Simulation summary

## MnMgO$_{2}$ (P2$_{1}$/m)
HSE06 results
calculated widest gap near the Fermi level: 3.822 eV
calculated gap between filled and empty levels: 3.822 eV
largest spin moment on one atom: 4.520 μB

## BiAu$_{2}$Mg (110) surface (P4/mmm), 9.7 Å film
PBEsol+D3 results
work function: 4.22 eV

## Mg3La3AuIn2 (P-62m)
PBEsol results
lowest optical phonon at the zone centre (negative if imaginary): 59.88 cm⁻¹

## ordered Mg$_{0.2}$Hg$_{0.6}$Zn$_{0.2}$Te (Cm), neutral vacant Te site (site 4 of 5), 30-atom cell, from the pure elements
PBEsol results
defect formation energy: 3.21 eV

## magnesium aluminium oxide (Cmcm), Zn incorporated on the Al sublattice, 1 in 20
TPSSh results
calculated widest gap near the Fermi level: 5.186 eV
net spin moment of the cell: 1 μB
largest spin moment on one atom: 0.441 μB

## dilithium oxide (110) surface (Fm$\bar{3}$m), 8.1 Å film
MACE-MPA-0 (machine-learned potential) results
surface energy: 0.88 J/m²

## C40 TiSi2 (P6222)
PBEsol results
volume: 13.8 Å³ per atom
measured: TiSi2 (Fddd): volume 14.14 Å³/atom (diffraction)

## 3R delafossite CuYO$_{2}$, P incorporated on the Cu sublattice, 1 in 13
PBEsol results
net spin moment of the cell: 2 μB
largest spin moment on one atom: 0.444 μB

## TaNb5C6 (P-3m1), P substituting for C (site 3 of 3), 1 in 24
MACE-MPA-0 (machine-learned potential) results
substitution energy: 0.73 eV

## Al$_{2}$CuCo (110) surface (Fm$\bar{3}$m), 8.2 Å film
LDA results
remark: doubtful: it includes the strain energy of another functional's geometry
surface energy: 1.72 J/m²

## NiPt$_{2}$Fe (P4/mmm), Ru incorporated on the Pt sublattice, 1 in 16
PBEsol results
density of states within about 0.4 eV of the Fermi level: 0.985 states/eV per atom
spin polarisation near the Fermi level: -36.06 %
largest spin moment on one atom: 3.172 μB

## GaBa$_{5}$Si$_{2}$ (Fmmm), K incorporated on the Ba sublattice (13-fold site), 1 in 20
HSE06 results
density of states within about 0.4 eV of the Fermi level: 0.725 states/eV per atom